First-principles data

Q: What does DFT (PBEsol) give for Si3Ge2Sn (No. 156) (+1.2% biaxial strain parallel to (0001)) (remark: without LO-TO splitting)?
A: The highest zone-center phonon is 427 cm-1.

Q: What does HSE06@PBE give for W4Se7Te (P3m1) (-1.2% biaxial strain in the (0001) plane)?
A: The calculated smallest direct gap is 1.777 eV.

Task: estimate the PET-OMat-S (machine-learned potential) result for cubic Laves phase Zn2Mg.
Answer: lowest optical phonon at the zone centre (negative if imaginary) 72.94 cm⁻¹

Q: What does DFT (PBE) give for PbAl4Si (No. 160)?
A: The density of states within about 0.2 eV of the Fermi level is 0.419 states/eV per atom.

Q: What does RPBE give for PbGaAu4 (No. 146) (3 GPa)?
A: The density of states within about 0.2 eV of the Fermi level is 0.333 states/eV per atom.

Task: estimate the DFT (PBEsol) result for Ca6PBiCl6 (P4/mmm).
Answer: electron effective mass 0.42 m_e

Q: What does DFT (PBEsol) give for Ti2Ga (P63/mmc) (at 2.5 GPa)?
A: The calculated band gap is 0.00 eV.

Q: What does DFT-LDA give for AlBNAs (P3m1)?
A: The elastic constant C13 is 49.89 GPa, the elastic constant C33 is 358.0 GPa, the elastic constant C44 is 73.10 GPa, the Poisson's ratio (Hill average) is 0.217, the longitudinal speed of sound in a polycrystal is 8.285 km/s and the transverse speed of sound in a polycrystal is 4.980 km/s.

Task: estimate the DFT (PBE) result for KScBiTaO6 (P4mm).
Answer: volume 16.2 Å³/atom

Q: What does PET-MAD-S 1.6 (machine-learned potential) give for WZrSiN (No. 160) (15 GPa) (remark: doubtful: it relaxed to a cell whose proportions differ from the given one's by over 8%)?
A: The volume is 13.0 Å³/atom.

Q: What does DFT (PBEsol) give for ZrSi2O6 (No. 5) (same cell size and shape as GeSi2O6)?
A: The electron effective mass is 0.61 m_e.

Q: What does DFT (PBEsol) give for CuMgSrAs2 (No. 156)?
A: The volume is 22.3 Å³/atom.

Q: What does HSE06 hybrid DFT give for GeHf2O6 (No. 5)?
A: The calculated band gap is 5.95 eV.

Q: What does DFT (PBE) give for a sheet of CuAlPBr (+1% biaxial strain in its plane)?
A: The calculated band gap is 0.00 eV.

Task: estimate the r2SCAN meta-GGA result for HfSc4GeSi2O14 (No. 8) (remark: doubtful).
Answer: hole mass (harmonic mean over directions) 4.291 m_e

Q: What does WC give for In3NPAs (No. 44) (remark: doubtful: it includes the strain energy of another functional's geometry)?
A: The formation energy is 0.01 eV/atom.

Task: estimate the DFT (PBE) result for MoTiN2 (No. 174) (remark: doubtful: it includes the strain energy of another functional's geometry).
Answer: formation energy -1.02 eV/atom

Q: What does DFT (PBE) give for TiMoSSe3 (P3m1) (remark: doubtful: it includes the strain energy of another functional's geometry)?
A: The formation energy is -0.86 eV/atom.

Q: What does PBE+U give for AgVGe2O6 (C2/c)?
A: The lattice constant a is 10.27 Å, the lattice constant b is 9.071 Å, the lattice constant c is 5.638 Å and the β of the conventional cell is 106.9 °.

Task: estimate the DFT (PBE) result for LuLaS2Cl2 (No. 160) (6 GPa).
Answer: calculated band gap 3.00 eV

Task: estimate the PBE0@PBE result for wurtzite-derived orthorhombic zinc tin nitride (No. 33).
Answer: calculated band gap 1.72 eV

Q: What does DFT (PBE) give for MoReS4 (P-6m2)?
A: The density of states within about 0.2 eV of the Fermi level is 0.538 states/eV per atom, the spin polarisation near the Fermi level is 19.47 % and the largest spin moment on one atom is 0.392 μB.

Task: estimate the BLYP result for AlFe2V (No. 225).
Answer: volume 12.0 Å³/atom

Q: What does MS2 give for CsO3Cl (No. 31)?
A: The electron effective mass is 1.46 m_e.

Q: What does DFT (PBEsol) give for CdAgCu (Imma)?
A: The density is 9.591 g/cm³, the mean distance to the nearest neighbour is 2.659 Å, the lattice constant a is 4.958 Å, the lattice constant b is 5.532 Å, the lattice constant c is 7.166 Å and the mean distance from the Cd site to its 16 nearest neighbours is 3.077 Å.

Q: What does PBE0@PBE give for ordered W0.5Mo0.5S2 (No. 164) (-2% biaxial strain parallel to (0001))?
A: The calculated band gap is 1.98 eV.
Measurements on unstrained W0.5Mo0.5S2 (alloy, P63/mmc) find a band gap of 1.4 eV (photoluminescence at ambient conditions).

Q: What does CHGNet 0.3.0 (machine-learned potential) give for Sn4Cu3Au (No. 12)?
A: The volume is 20.4 Å³/atom.

Q: What does DFT (PBE) give for hafnium germanate (No. 65) (same cell size and shape as HfSnO4) (remark: without LO-TO splitting)?
A: The highest zone-center phonon is 649 cm-1.

Task: estimate the GFN1-xTB (tight binding) result for Al4SbP3 (P-43m) (+2% uniaxial strain along [001]).
Answer: volume 22.2 Å³/atom

Task: estimate the r2SCAN+rVV10 result for platinum diarsenide (No. 164).
Answer: density of states within about 0.4 eV of the Fermi level 0.440 states/eV per atom

Task: estimate the PET-OMat-S (machine-learned potential) result for ordered Ga0.75Al0.25P (No. 38) (-1.5% biaxial strain parallel to (001)).
Answer: energy relative to the unstrained cell 3.900 meV/atom and mean in-plane stress, positive in tension -2.022 GPa

Task: estimate the HSE06@PBE result for cadmium metasilicate (No. 12) (ε_biax = -4.5% in the (100) plane, all other strains zero).
Answer: calculated band gap 4.02 eV
Experiment gives unstrained CdSiO3 (P21/c) a band gap of 5.1 eV (powder, 10 K, synchrotron UV-VUV luminescence excitation edge).